MS0 gives ordered RhCd₀.₅Zn₁.₅ [Cmmm] a cell volume per atom of 14.3 A^3/atom.
r2SCAN+D3(BJ) predicts that niobium silicide (NbSi₂) [Cmcm] has a cell volume per atom of 14.7 A^3/atom. Experimentally, NbSi2 (P6222) has a volume of 14.60 Å³/atom (diffraction).
DFT (PBEsol) gives ordered Sc₀.₅Al₀.₅N [P4̄m2] (pressurized to 3 GPa) a cell volume per atom of 12.1 A^3/atom.
r2SCAN meta-GGA predicts that rubidium lithium hafnium selenide (Rb₂Li₂HfSe₄) [C222] has a cell volume per atom of 30.0 A^3/atom.
PET-OMAD-S (machine-learned potential) predicts that Sc3Sb2Se [Immm] has a cell volume per atom of 22.8 A^3/atom.
PET-OMAD-S (machine-learned potential) gives VTi₃C₂N₂ [P4mm] a cell volume per atom of 9.3 A^3/atom.
rev-vdW-DF2 gives ZrRh2Au [P4/mmm] a cell volume per atom of 16.1 A^3/atom.
r2SCAN meta-GGA gives Mn₂Cd₃SeTe₄ [I4̄m2] (remark: not the ground state) a cell volume per atom of 32.5 A^3/atom.